Relaxed structures from a DFT study of Bi on Se's site in Sb2Se3 (Pnma)

They can include metastable forms and reference structures, such as a clean host or a free molecule. Learned potentials proposed many of the starting structures, and made any amorphous part.

A periodic cell (BiSb24Se35, charge -1), relaxed in r2SCAN+rVV10:
60
Lattice="0 0 -11.609 0 -11.9659 0 -12.0115 0 0" pbc="T T T"
Sb -4.272 -8.958 -11.172
Sb -4.236 -4.967 -11.17
Sb -4.282 -0.992 -11.172
Se -10.529 -5.042 -11.079
Se -10.494 -9.044 -11.015
Se -10.505 -1.037 -10.995
Se -6.656 -8.981 -10.122
Se -6.664 -4.979 -10.117
Se -6.664 -0.991 -10.118
Sb -11.682 -7.017 -9.657
Sb -11.646 -11.003 -9.578
Sb -11.672 -3.033 -9.647
Se -3.453 -10.966 -9.369
Se -3.498 -6.97 -9.357
Se -3.497 -2.98 -9.356
Se -9.49 -6.939 -8.169
Se -9.481 -3.073 -8.162
Se -9.476 -10.985 -8.056
Sb -5.606 -10.936 -7.786
Sb -5.673 -6.949 -7.786
Sb -5.681 -2.962 -7.797
Se -0.596 -8.991 -7.3
Se -0.65 -4.991 -7.329
Se -0.601 -0.997 -7.3
Se -4.453 -8.919 -6.446
Sb -10.244 -5.011 -6.364
Se -4.495 -4.95 -6.443
Se -4.465 -0.985 -6.442
Sb -10.236 -8.983 -6.225
Sb -10.242 -1.04 -6.227
Sb -1.72 -6.967 -5.363
Sb -1.726 -2.974 -5.368
Sb -1.701 -10.955 -5.291
Se -7.475 -11.002 -5.202
Se -7.552 -7.011 -5.182
Se -7.569 -3.024 -5.183
Se -11.347 -3.01 -4.359
Se -11.344 -6.981 -4.345
Bi -11.025 -10.989 -4.036
Sb -6.353 -8.994 -3.816
Sb -6.369 -5.011 -3.838
Sb -6.369 -1.044 -3.815
Se -2.515 -4.976 -3.591
Se -2.536 -8.94 -3.55
Se -2.54 -1.017 -3.549
Se -8.524 -8.962 -2.251
Se -8.541 -4.992 -2.256
Se -8.548 -1.015 -2.248
Sb -0.371 -8.955 -1.974
Sb -0.394 -0.98 -1.954
Sb -0.389 -4.955 -1.904
Se -5.381 -10.968 -1.508
Se -5.367 -6.978 -1.5
Se -5.376 -2.993 -1.493
Se -1.566 -10.937 -0.639
Se -1.625 -6.861 -0.584
Se -1.628 -3.032 -0.57
Sb -7.766 -10.975 -0.449
Sb -7.741 -6.959 -0.425
Sb -7.758 -3.031 -0.422

A periodic cell (BiSb24Se35, charge +1), relaxed in r2SCAN+rVV10 with forces of up to 0.11 eV/Å left:
60
Lattice="0 0 -11.609 0 -11.9659 0 -12.0115 0 0" pbc="T T T"
Sb -4.298 -8.983 -11.157
Se -10.529 -9.048 -11.109
Sb -4.268 -5.02 -11.144
Sb -4.3 -1.024 -11.141
Se -10.462 -5.027 -10.985
Se -10.454 -1.037 -10.761
Se -6.663 -9.007 -10.098
Se -6.666 -5.012 -10.094
Se -6.672 -1.026 -10.083
Sb -11.789 -6.991 -9.879
Sb -11.734 -10.899 -9.588
Sb -11.745 -3.09 -9.479
Se -3.482 -10.994 -9.342
Se -3.51 -6.997 -9.35
Se -3.469 -3.008 -9.333
Se -9.566 -7.077 -8.163
Se -9.495 -10.906 -8.139
Se -9.458 -3.135 -8.133
Sb -5.635 -10.985 -7.77
Sb -5.699 -6.933 -7.784
Sb -5.63 -2.967 -7.746
Se -0.757 -8.842 -7.475
Se -0.527 -0.991 -7.38
Se -0.644 -4.98 -7.327
Sb -10.367 -8.943 -6.483
Se -4.535 -8.942 -6.422
Se -4.483 -4.982 -6.401
Sb -10.118 -1.125 -6.356
Se -4.451 -0.993 -6.365
Sb -10.269 -5.069 -6.245
Sb -1.89 -10.556 -5.606
Sb -1.583 -2.813 -5.471
Se -7.62 -11.029 -5.163
Se -7.587 -7.045 -5.18
Sb -1.827 -6.756 -5.227
Se -7.562 -3.047 -5.186
Se -11.195 -3.027 -4.477
Se -11.421 -6.963 -4.294
Bi -11.431 -11.228 -4.101
Sb -6.421 -9.037 -3.808
Sb -6.397 -5.055 -3.821
Sb -6.41 -1.039 -3.826
Se -1.829 -0.7 -3.707
Se -2.594 -8.878 -3.564
Se -2.475 -4.796 -3.523
Se -8.583 -9.002 -2.243
Se -8.562 -5.018 -2.241
Se -8.566 -1.045 -2.227
Sb -0.348 -9.066 -2.022
Sb -0.308 -4.935 -1.939
Se -5.382 -10.993 -1.496
Se -5.38 -7.011 -1.488
Se -5.37 -3.017 -1.503
Sb -0.032 -1.044 -1.402
Se -1.539 -11.008 -0.573
Se -1.584 -6.795 -0.616
Se -1.567 -2.967 -0.549
Sb -7.762 -10.998 -0.441
Sb -7.763 -6.996 -0.422
Sb -7.734 -3.05 -0.436

A periodic cell (BiSb24Se35, charge +1, atomic moments summing to 1.3 μB), relaxed in r2SCAN+rVV10 with forces of up to 0.20 eV/Å left:
60
Lattice="0 0 -11.609 0 -11.9659 0 -12.0115 0 0" pbc="T T T"
Sb -4.299 -8.98 -11.16
Sb -4.253 -4.999 -11.167
Sb -4.307 -1.022 -11.173
Se -10.572 -8.978 -11.027
Se -10.473 -4.991 -10.964
Se -10.55 -1.021 -11.008
Se -6.674 -5.009 -10.154
Se -6.67 -8.996 -10.102
Se -6.678 -1.022 -10.11
Sb -11.76 -6.97 -9.664
Sb -11.735 -3.008 -9.65
Sb -11.749 -10.971 -9.631
Se -3.456 -10.995 -9.378
Se -3.49 -6.985 -9.369
Se -3.491 -3.017 -9.37
Se -9.491 -10.965 -8.195
Se -9.516 -6.947 -8.144
Se -9.504 -3.027 -8.12
Sb -5.592 -10.959 -7.798
Sb -5.641 -6.982 -7.721
Sb -5.641 -2.979 -7.73
Se -0.664 -8.975 -7.374
Se -0.667 -4.968 -7.279
Se -0.663 -0.957 -7.339
Sb -10.273 -8.93 -6.461
Se -4.435 -8.959 -6.426
Se -4.454 -4.975 -6.396
Sb -10.262 -1.03 -6.429
Se -4.443 -0.994 -6.422
Sb -10.305 -4.978 -6.21
Sb -1.724 -2.941 -5.371
Sb -1.739 -6.947 -5.348
Se -7.511 -11.027 -5.231
Sb -1.592 -10.929 -5.194
Se -7.557 -7.045 -5.206
Se -7.556 -3.042 -5.197
Se -11.339 -7.006 -4.359
Se -11.319 -2.946 -4.385
Bi -10.694 -10.951 -3.944
Sb -6.393 -9.025 -3.816
Sb -6.403 -5.038 -3.822
Sb -6.391 -1.047 -3.813
Se -2.456 -4.96 -3.566
Se -2.511 -8.954 -3.525
Se -2.484 -0.969 -3.53
Se -8.567 -8.991 -2.253
Se -8.569 -5.019 -2.249
Se -8.569 -1.028 -2.249
Sb -0.293 -4.955 -1.983
Sb -0.377 -8.968 -1.901
Sb -0.378 -0.948 -1.872
Se -5.401 -10.993 -1.506
Se -5.382 -7.006 -1.518
Se -5.385 -3.017 -1.523
Se -1.618 -10.928 -0.608
Se -1.541 -6.853 -0.609
Se -1.554 -3.012 -0.619
Sb -7.764 -11.001 -0.422
Sb -7.736 -6.965 -0.41
Sb -7.744 -3.064 -0.419

A periodic cell (BiSb24Se35, atomic moments summing to 0.7 μB), relaxed in r2SCAN+rVV10 with forces of up to 0.15 eV/Å left:
60
Lattice="0 0 -11.609 0 -11.9659 0 -12.0115 0 0" pbc="T T T"
Sb -4.286 -8.959 -11.158
Sb -4.248 -4.974 -11.174
Sb -4.295 -0.989 -11.163
Se -10.529 -9.013 -11.017
Se -10.486 -5.023 -10.998
Se -10.523 -1.047 -10.987
Se -6.663 -8.974 -10.109
Se -6.668 -4.994 -10.139
Se -6.669 -1 -10.11
Sb -11.724 -7 -9.66
Sb -11.726 -3.033 -9.66
Sb -11.693 -10.997 -9.601
Se -3.451 -10.966 -9.364
Se -3.488 -6.968 -9.359
Se -3.492 -2.994 -9.36
Se -9.462 -10.987 -8.144
Se -9.506 -6.937 -8.144
Se -9.507 -3.063 -8.128
Sb -5.598 -10.939 -7.78
Sb -5.644 -6.957 -7.752
Sb -5.649 -2.962 -7.762
Se -0.609 -9.003 -7.328
Se -0.663 -4.988 -7.289
Se -0.624 -0.966 -7.318
Sb -10.213 -8.979 -6.377
Se -4.435 -8.929 -6.432
Se -4.468 -4.953 -6.412
Sb -10.226 -1.059 -6.37
Se -4.441 -0.984 -6.435
Sb -10.283 -5.014 -6.264
Sb -1.718 -2.959 -5.363
Sb -1.721 -6.971 -5.345
Se -7.476 -11.01 -5.218
Sb -1.652 -10.945 -5.243
Se -7.552 -7.012 -5.193
Se -7.558 -3.02 -5.185
Se -11.322 -2.962 -4.377
Se -11.332 -7.02 -4.35
Bi -10.89 -10.975 -3.97
Sb -6.369 -8.998 -3.821
Sb -6.383 -5.013 -3.83
Sb -6.368 -1.037 -3.815
Se -2.461 -4.97 -3.579
Se -2.534 -8.947 -3.525
Se -2.513 -1 -3.53
Se -8.546 -8.977 -2.261
Se -8.556 -4.994 -2.255
Se -8.546 -1.014 -2.25
Sb -0.392 -8.984 -1.911
Sb -0.317 -4.963 -1.943
Sb -0.393 -0.952 -1.89
Se -5.39 -10.971 -1.502
Se -5.371 -6.984 -1.508
Se -5.373 -2.994 -1.498
Se -1.602 -10.94 -0.594
Se -1.565 -6.849 -0.59
Se -1.577 -3.058 -0.582
Sb -7.768 -10.979 -0.445
Sb -7.738 -6.954 -0.423
Sb -7.747 -3.041 -0.419

A periodic cell (BiSb24Se35, charge +3), relaxed in r2SCAN+rVV10:
60
Lattice="0 0 -11.609 0 -11.9659 0 -12.0115 0 0" pbc="T T T"
Sb -4.286 -8.973 -11.204
Sb -4.305 -1.038 -11.217
Sb -4.212 -5.01 -11.107
Se -10.602 -8.955 -11.038
Se -10.571 -1.011 -11.031
Se -10.434 -4.963 -10.919
Se -6.733 -5.025 -10.19
Se -6.673 -8.999 -10.124
Se -6.694 -1.016 -10.128
Sb -11.806 -10.957 -9.705
Sb -11.768 -6.959 -9.657
Sb -11.751 -2.995 -9.662
Se -3.441 -11.003 -9.414
Se -3.546 -6.987 -9.359
Se -3.556 -3.025 -9.369
Se -9.533 -10.963 -8.246
Se -9.531 -7.002 -8.083
Se -9.525 -2.963 -8.072
Sb -5.569 -10.956 -7.902
Sb -5.706 -6.977 -7.621
Sb -5.709 -2.982 -7.635
Se -0.744 -8.949 -7.437
Se -0.755 -0.935 -7.374
Se -0.679 -4.956 -7.256
Sb -10.372 -8.964 -6.547
Sb -10.355 -1.002 -6.523
Se -4.47 -8.97 -6.416
Se -4.46 -4.968 -6.375
Se -4.485 -0.979 -6.419
Sb -10.359 -4.974 -6.115
Sb -1.774 -6.922 -5.356
Sb -1.754 -2.916 -5.381
Se -7.471 -11.05 -5.267
Se -7.546 -7.033 -5.195
Se -7.54 -3.051 -5.169
Sb -1.495 -10.9 -5.147
Se -11.356 -2.928 -4.376
Se -11.383 -6.996 -4.343
Bi -9.879 -10.998 -3.782
Sb -6.343 -8.982 -3.803
Sb -6.387 -5.04 -3.788
Sb -6.324 -1.105 -3.774
Se -2.475 -4.945 -3.553
Se -2.47 -0.909 -3.555
Se -2.525 -8.972 -3.547
Se -8.628 -8.981 -2.314
Se -8.588 -1.039 -2.279
Se -8.576 -5.027 -2.227
Sb -0.295 -4.946 -2.04
Sb -0.405 -8.962 -1.922
Sb -0.383 -0.928 -1.872
Se -5.414 -10.99 -1.498
Se -5.414 -7.041 -1.547
Se -5.43 -3.008 -1.537
Se -1.643 -10.918 -0.611
Se -1.505 -6.869 -0.616
Se -1.541 -2.978 -0.634
Sb -7.729 -6.907 -0.358
Sb -7.71 -11.004 -0.277
Sb -7.752 -3.151 -0.35

A periodic cell (BiSb24Se35, charge +2, atomic moments summing to 0.7 μB), relaxed in r2SCAN+rVV10:
60
Lattice="0 0 -11.609 0 -11.9659 0 -12.0115 0 0" pbc="T T T"
Sb -4.306 -8.976 -11.17
Sb -4.232 -5.017 -11.166
Sb -4.322 -1.035 -11.193
Se -10.597 -8.964 -11.036
Se -10.563 -1.011 -11.009
Se -10.452 -4.974 -10.936
Se -6.721 -5.025 -10.198
Se -6.692 -9.009 -10.121
Se -6.71 -1.012 -10.136
Sb -11.789 -10.958 -9.664
Sb -11.776 -6.953 -9.668
Sb -11.755 -3.006 -9.661
Se -3.462 -11.003 -9.389
Se -3.533 -6.984 -9.372
Se -3.545 -3.033 -9.383
Se -9.512 -10.957 -8.225
Se -9.528 -6.959 -8.12
Se -9.521 -2.993 -8.093
Sb -5.591 -10.967 -7.831
Sb -5.681 -6.987 -7.661
Sb -5.68 -2.984 -7.668
Se -0.686 -8.96 -7.391
Se -0.673 -4.955 -7.267
Se -0.695 -0.926 -7.34
Sb -10.294 -8.943 -6.51
Sb -10.284 -1.003 -6.48
Se -4.446 -8.963 -6.423
Se -4.453 -4.975 -6.391
Se -4.445 -1.003 -6.429
Sb -10.328 -4.965 -6.171
Sb -1.72 -2.904 -5.373
Se -7.484 -11.046 -5.267
Sb -1.746 -6.923 -5.339
Se -7.549 -7.031 -5.215
Se -7.542 -3.052 -5.191
Sb -1.471 -10.891 -5.146
Se -11.324 -2.918 -4.372
Se -11.359 -6.998 -4.334
Sb -6.388 -9.035 -3.846
Sb -6.389 -5.041 -3.805
Sb -6.363 -1.051 -3.815
Bi -10.278 -10.977 -3.681
Se -2.465 -4.939 -3.559
Se -2.512 -8.962 -3.534
Se -2.453 -0.914 -3.546
Se -8.635 -8.995 -2.33
Se -8.593 -1.038 -2.295
Se -8.576 -5.027 -2.246
Sb -0.292 -4.949 -2.021
Sb -0.396 -8.975 -1.885
Sb -0.38 -0.931 -1.834
Se -5.426 -10.993 -1.517
Se -5.403 -7.035 -1.531
Se -5.407 -3.012 -1.529
Se -1.638 -10.926 -0.593
Se -1.526 -6.828 -0.604
Se -1.547 -3.01 -0.618
Sb -7.756 -11.01 -0.374
Sb -7.726 -6.918 -0.374
Sb -7.748 -3.123 -0.392

A periodic cell (BiSb24Se35, charge +5), relaxed in r2SCAN+rVV10:
60
Lattice="0 0 -11.609 0 -11.9659 0 -12.0115 0 0" pbc="T T T"
Sb -4.263 -8.942 -11.228
Sb -4.278 -1.039 -11.234
Se -10.572 -8.971 -11.011
Sb -4.21 -4.985 -11.042
Se -10.546 -1.016 -11.009
Se -10.484 -4.986 -10.86
Se -6.731 -5.027 -10.171
Se -6.66 -8.972 -10.132
Se -6.669 -1.019 -10.129
Sb -11.795 -10.964 -9.684
Sb -11.795 -6.962 -9.622
Sb -11.79 -3.002 -9.633
Se -3.47 -10.978 -9.417
Se -3.532 -6.974 -9.347
Se -3.54 -3.008 -9.345
Se -9.509 -10.969 -8.218
Se -9.566 -7.064 -8.067
Se -9.568 -2.929 -8.079
Sb -5.664 -10.941 -8.019
Sb -5.709 -6.933 -7.636
Sb -5.726 -2.99 -7.63
Se -0.747 -9.016 -7.337
Se -0.669 -4.97 -7.303
Se -0.739 -0.896 -7.295
Sb -10.325 -9 -6.511
Sb -10.307 -1.005 -6.485
Se -4.554 -8.997 -6.432
Se -4.466 -4.953 -6.373
Se -4.573 -0.923 -6.43
Sb -10.385 -4.984 -6.09
Sb -2.268 -10.915 -5.559
Sb -1.786 -6.938 -5.359
Sb -1.784 -2.915 -5.363
Se -7.445 -11.053 -5.215
Se -7.538 -7.034 -5.187
Se -7.533 -3.031 -5.178
Se -11.375 -2.973 -4.361
Se -11.392 -6.96 -4.332
Bi -9.72 -10.993 -3.751
Sb -6.275 -8.93 -3.757
Sb -6.396 -5.032 -3.814
Sb -6.271 -1.138 -3.736
Se -2.379 -9.057 -3.641
Se -2.523 -4.953 -3.55
Se -2.355 -0.836 -3.641
Se -8.582 -8.978 -2.305
Se -8.556 -1.036 -2.279
Se -8.585 -5.011 -2.218
Sb -0.292 -4.967 -2.169
Sb -0.244 -9.001 -1.793
Sb -0.24 -0.917 -1.762
Se -5.416 -7.023 -1.562
Se -5.381 -10.982 -1.495
Se -5.431 -3.009 -1.524
Se -1.501 -6.995 -0.703
Se -1.525 -2.904 -0.716
Se -1.603 -10.924 -0.575
Sb -7.719 -6.886 -0.362
Sb -7.745 -3.153 -0.346
Sb -7.668 -10.995 -0.248

A periodic cell (BiSb24Se35, charge +4, atomic moments summing to 0.5 μB), relaxed in r2SCAN+rVV10 with forces of up to 0.11 eV/Å left:
60
Lattice="0 0 -11.609 0 -11.9659 0 -12.0115 0 0" pbc="T T T"
Sb -4.263 -8.952 -11.22
Sb -4.293 -1.041 -11.234
Sb -4.214 -4.989 -11.064
Se -10.593 -8.969 -11.03
Se -10.569 -1.013 -11.027
Se -10.431 -4.98 -10.875
Se -6.738 -5.031 -10.196
Se -6.66 -8.982 -10.139
Se -6.68 -1.018 -10.136
Sb -11.811 -10.963 -9.707
Sb -11.775 -6.969 -9.617
Sb -11.764 -3.012 -9.636
Se -3.449 -10.986 -9.432
Se -3.538 -6.975 -9.359
Se -3.552 -3.016 -9.363
Se -9.532 -10.968 -8.24
Se -9.55 -7.053 -8.058
Se -9.548 -2.938 -8.069
Sb -5.593 -10.944 -7.957
Sb -5.706 -6.953 -7.61
Sb -5.726 -2.979 -7.607
Se -0.768 -8.955 -7.429
Se -0.755 -0.949 -7.371
Se -0.675 -4.965 -7.287
Sb -10.391 -8.999 -6.539
Sb -10.355 -0.993 -6.52
Se -4.484 -8.985 -6.429
Se -4.447 -4.955 -6.378
Se -4.504 -0.944 -6.431
Sb -10.38 -4.981 -6.102
Sb -1.77 -2.914 -5.368
Sb -1.964 -10.902 -5.293
Sb -1.789 -6.931 -5.345
Se -7.456 -11.056 -5.241
Se -7.522 -7.031 -5.191
Se -7.521 -3.035 -5.179
Se -11.368 -2.955 -4.361
Se -11.39 -6.984 -4.338
Bi -9.754 -10.996 -3.784
Sb -6.281 -8.946 -3.767
Sb -6.377 -5.032 -3.804
Sb -6.277 -1.125 -3.739
Se -2.511 -8.944 -3.525
Se -2.493 -4.949 -3.549
Se -2.464 -0.936 -3.541
Se -8.595 -8.985 -2.325
Se -8.566 -1.033 -2.29
Se -8.576 -5.019 -2.238
Sb -0.276 -4.956 -2.125
Sb -0.324 -8.959 -1.85
Sb -0.304 -0.93 -1.819
Se -5.417 -7.038 -1.577
Se -5.397 -10.986 -1.501
Se -5.442 -3.006 -1.534
Se -1.491 -6.933 -0.661
Se -1.513 -2.939 -0.682
Se -1.618 -10.917 -0.598
Sb -7.72 -6.897 -0.367
Sb -7.766 -3.163 -0.354
Sb -7.684 -10.998 -0.254

A periodic cell (BiSb24Se35, charge -1), relaxed in r2SCAN+rVV10 with forces of up to 0.21 eV/Å left:
60
Lattice="0 0 -11.609 0 -11.9659 0 -12.0115 0 0" pbc="T T T"
Sb -4.221 -8.947 -11.178
Sb -4.25 -4.971 -11.167
Sb -4.218 -0.994 -11.18
Se -10.547 -8.994 -11.02
Se -10.491 -5.032 -10.99
Se -10.534 -1.066 -11.006
Se -6.617 -8.976 -10.104
Se -6.642 -4.984 -10.114
Se -6.613 -0.991 -10.112
Sb -11.698 -7.003 -9.654
Sb -11.7 -3.041 -9.654
Sb -11.714 -11.009 -9.59
Se -3.402 -10.962 -9.375
Se -3.467 -6.964 -9.35
Se -3.472 -2.985 -9.351
Bi -9.157 -10.981 -8.224
Se -9.529 -6.948 -8.054
Se -9.524 -3.057 -8.059
Sb -5.567 -10.936 -7.82
Sb -5.649 -6.954 -7.788
Sb -5.652 -2.953 -7.785
Se -0.59 -8.956 -7.265
Se -0.682 -4.983 -7.275
Se -0.588 -1.008 -7.277
Se -4.456 -8.923 -6.432
Se -4.485 -4.948 -6.427
Se -4.458 -0.985 -6.423
Sb -10.173 -8.996 -6.287
Sb -10.171 -1.022 -6.3
Sb -10.33 -5.007 -6.224
Sb -1.67 -10.945 -5.374
Sb -1.778 -6.977 -5.336
Sb -1.771 -2.952 -5.337
Se -7.498 -11.001 -5.153
Se -7.545 -7.013 -5.167
Se -7.561 -3.021 -5.163
Se -11.329 -10.976 -4.298
Se -11.468 -6.905 -4.198
Se -11.457 -3.044 -4.208
Sb -6.352 -8.993 -3.791
Sb -6.371 -5.016 -3.826
Sb -6.355 -1.041 -3.808
Se -2.533 -8.985 -3.575
Se -2.531 -0.954 -3.571
Se -2.614 -4.961 -3.547
Se -8.536 -8.981 -2.243
Se -8.55 -4.995 -2.243
Se -8.538 -1.004 -2.242
Sb -0.392 -4.952 -2.087
Sb -0.374 -8.94 -1.975
Sb -0.375 -0.961 -1.988
Se -5.356 -10.963 -1.489
Se -5.368 -6.98 -1.484
Se -5.362 -2.992 -1.479
Se -1.595 -10.929 -0.683
Se -1.583 -6.963 -0.634
Se -1.579 -2.924 -0.631
Sb -7.74 -10.989 -0.442
Sb -7.758 -6.994 -0.431
Sb -7.752 -3.01 -0.434

A periodic cell (BiSb24Se35, charge +1), relaxed in r2SCAN+rVV10:
60
Lattice="0 0 -11.609 0 -11.9659 0 -12.0115 0 0" pbc="T T T"
Sb -4.25 -8.922 -11.225
Sb -4.238 -4.953 -11.186
Sb -4.195 -0.972 -11.237
Se -10.586 -8.955 -10.985
Se -10.477 -4.984 -10.93
Se -10.331 -0.83 -10.61
Se -6.616 -8.963 -10.122
Se -6.628 -4.963 -10.139
Se -6.553 -0.99 -10.139
Sb -11.776 -6.932 -9.71
Sb -11.87 -10.809 -9.499
Se -3.4 -10.955 -9.422
Se -3.464 -6.952 -9.381
Sb -11.657 -2.995 -9.438
Se -3.41 -2.979 -9.389
Bi -9.14 -11.351 -8.444
Se -9.59 -7.005 -8.045
Se -9.463 -3.097 -7.974
Sb -5.532 -10.935 -7.853
Sb -5.633 -6.937 -7.821
Sb -5.575 -2.957 -7.813
Se -0.802 -8.972 -7.326
Se -0.656 -4.969 -7.27
Se -0.613 -1.041 -7.25
Se -4.481 -8.914 -6.429
Se -4.458 -4.964 -6.418
Se -4.448 -0.957 -6.419
Sb -10.467 -8.883 -6.271
Sb -10.282 -5.051 -6.213
Sb -10.209 -1.074 -6.228
Sb -1.789 -10.965 -5.308
Sb -1.849 -6.978 -5.291
Sb -1.727 -3.022 -5.346
Se -7.618 -10.986 -5.247
Se -7.593 -7.005 -5.207
Se -7.551 -3.027 -5.2
Se -11.349 -7.092 -4.399
Se -11.406 -10.99 -4.291
Se -11.416 -3.086 -4.176
Sb -6.435 -8.998 -3.869
Sb -6.437 -1.003 -3.867
Sb -6.395 -5.023 -3.834
Se -2.53 -8.973 -3.524
Se -2.479 -5.048 -3.502
Se -2.506 -1.025 -3.511
Se -8.581 -8.971 -2.252
Se -8.557 -4.979 -2.244
Se -8.582 -0.987 -2.248
Sb -0.309 -0.953 -2.097
Sb -0.326 -8.966 -1.899
Sb -0.279 -4.937 -1.921
Se -5.332 -10.959 -1.526
Se -5.374 -6.979 -1.525
Se -5.358 -2.977 -1.543
Se -1.547 -10.956 -0.68
Se -1.563 -6.953 -0.595
Se -1.416 -2.948 -0.603
Sb -7.721 -10.96 -0.502
Sb -7.721 -2.997 -0.461
Sb -7.745 -6.973 -0.44

A periodic cell (BiSb24Se35, atomic moments summing to 0.7 μB), relaxed in r2SCAN+rVV10 with forces of up to 0.13 eV/Å left:
60
Lattice="0 0 -11.609 0 -11.9659 0 -12.0115 0 0" pbc="T T T"
Sb -4.229 -8.938 -11.192
Sb -4.24 -4.956 -11.167
Sb -4.219 -0.981 -11.191
Se -10.552 -8.992 -10.987
Se -10.472 -5.024 -10.974
Se -10.473 -0.985 -10.88
Se -6.608 -8.965 -10.105
Se -6.631 -4.975 -10.121
Se -6.596 -0.984 -10.115
Sb -11.753 -6.978 -9.712
Sb -11.817 -10.943 -9.591
Sb -11.683 -3.02 -9.62
Se -3.403 -10.957 -9.382
Se -3.456 -6.959 -9.359
Se -3.446 -2.977 -9.358
Bi -9.167 -11.058 -8.26
Se -9.568 -6.973 -8.05
Se -9.513 -3.08 -8.036
Sb -5.552 -10.93 -7.816
Sb -5.631 -6.947 -7.799
Sb -5.623 -2.952 -7.791
Se -0.686 -8.979 -7.313
Se -0.691 -4.98 -7.252
Se -0.616 -1.025 -7.276
Se -4.46 -8.918 -6.416
Se -4.475 -4.947 -6.415
Se -4.456 -0.973 -6.411
Sb -10.297 -8.973 -6.349
Sb -10.201 -1.058 -6.304
Sb -10.325 -5.037 -6.217
Sb -1.714 -10.958 -5.333
Sb -1.783 -6.969 -5.315
Sb -1.743 -2.982 -5.332
Se -7.554 -10.996 -5.187
Se -7.568 -7.007 -5.185
Se -7.562 -3.021 -5.18
Se -11.361 -10.982 -4.281
Se -11.413 -6.973 -4.252
Se -11.43 -3.051 -4.18
Sb -6.39 -8.989 -3.824
Sb -6.381 -5.017 -3.839
Sb -6.387 -1.026 -3.836
Se -2.522 -8.983 -3.538
Se -2.556 -5.002 -3.526
Se -2.506 -0.984 -3.521
Se -8.558 -8.973 -2.246
Se -8.548 -4.985 -2.24
Se -8.552 -0.993 -2.244
Sb -0.341 -8.966 -1.968
Sb -0.334 -4.954 -2.049
Sb -0.335 -0.973 -2.005
Se -5.347 -10.957 -1.501
Se -5.363 -6.977 -1.501
Se -5.36 -2.979 -1.495
Se -1.573 -10.947 -0.668
Se -1.546 -6.966 -0.62
Se -1.509 -2.955 -0.62
Sb -7.731 -10.972 -0.467
Sb -7.745 -6.979 -0.439
Sb -7.741 -2.998 -0.443

A periodic cell (BiSb24Se35, charge +3), relaxed in r2SCAN+rVV10 with forces of up to 0.13 eV/Å left:
60
Lattice="0 0 -11.609 0 -11.9659 0 -12.0115 0 0" pbc="T T T"
Sb -4.217 -8.945 -11.23
Sb -4.215 -4.967 -11.213
Sb -4.213 -0.987 -11.242
Se -10.57 -9.149 -10.786
Se -10.464 -5.013 -10.817
Se -10.53 -0.849 -10.775
Se -6.572 -8.948 -10.141
Se -6.579 -4.979 -10.107
Se -6.571 -1.025 -10.147
Se -3.446 -10.964 -9.394
Sb -0.168 -10.984 -9.373
Sb -11.734 -7.018 -9.424
Se -3.394 -6.976 -9.395
Sb -11.714 -3.013 -9.441
Se -3.373 -2.98 -9.404
Bi -9.2 -10.938 -9.145
Se -9.495 -7.051 -7.999
Se -9.484 -2.958 -8.002
Sb -5.562 -6.936 -7.86
Sb -5.539 -2.984 -7.866
Sb -5.57 -10.945 -7.784
Se -0.736 -8.976 -7.303
Se -0.575 -4.995 -7.315
Se -0.743 -1.006 -7.29
Se -4.46 -8.949 -6.407
Se -4.419 -4.963 -6.419
Se -4.452 -0.955 -6.404
Sb -10.171 -4.995 -6.274
Sb -10.423 -8.891 -6.108
Sb -10.429 -1.091 -6.123
Se -7.633 -11.018 -5.266
Sb -1.875 -10.974 -5.308
Sb -1.818 -6.886 -5.299
Sb -1.79 -3.062 -5.263
Se -7.565 -7.015 -5.236
Se -7.547 -3.045 -5.246
Se -11.313 -7.037 -4.405
Se -11.278 -2.927 -4.388
Se -11.474 -10.966 -4.26
Sb -6.417 -9.025 -3.928
Sb -6.378 -5.024 -3.87
Sb -6.411 -1.027 -3.927
Se -2.555 -8.903 -3.538
Se -2.272 -4.985 -3.453
Se -2.507 -1.066 -3.5
Se -8.566 -8.981 -2.269
Se -8.53 -4.99 -2.259
Se -8.558 -1.011 -2.274
Sb -0.373 -8.986 -2.057
Sb -0.305 -0.927 -2.031
Se -5.244 -10.97 -1.584
Sb -0.007 -4.972 -1.587
Se -5.342 -6.983 -1.525
Se -5.336 -2.995 -1.531
Se -1.57 -10.949 -0.719
Sb -7.644 -10.986 -0.621
Se -1.425 -6.941 -0.574
Se -1.362 -2.955 -0.551
Sb -7.718 -6.992 -0.471
Sb -7.708 -3.006 -0.462
